DFT results

Q: What does HSE06@PBE give for M-yttrium tantalate in C2/c?
A: The calculated smallest direct gap is 6.157 eV.
Experimentally, YTaO4 (C2/c) has an optical gap of 5.0 eV (single crystal, absorption edge from Tauc plots of polarized transmittance).

Q: What does PET-MAD-S 1.6 (machine-learned potential) give for Hg3Zn2S5 in R3m?
A: The formation energy is -0.51 eV/atom.